First-principles data

* Ag2CuAl4 [Cm]: PBEsol volume 15.5 Å³ per atom
* Ge2SnTe4 [C2/m]: PBEsol volume 29.0 Å³ per atom
* Li2CaI4 [C2/m]: PBEsol volume 35.1 Å³ per atom
* SrCa3Ge2 [Pmc2_1]: r2SCAN volume 29.3 Å³ per atom
* La2Rh2Ga [Cmce]: r2SCAN volume 22.0 Å³ per atom
* CaMg2CdTe3Se [Immm]: r2SCAN volume 27.1 Å³ per atom
* Ba3AsO [Pm-3m]: r2SCAN volume 29.7 Å³ per atom
* AgGaS2 [Pna21]: HSE06 volume 21.8 Å³ per atom; vs lab value: AgGaS2 (I-42d): volume 21.30 Å³/atom (diffraction)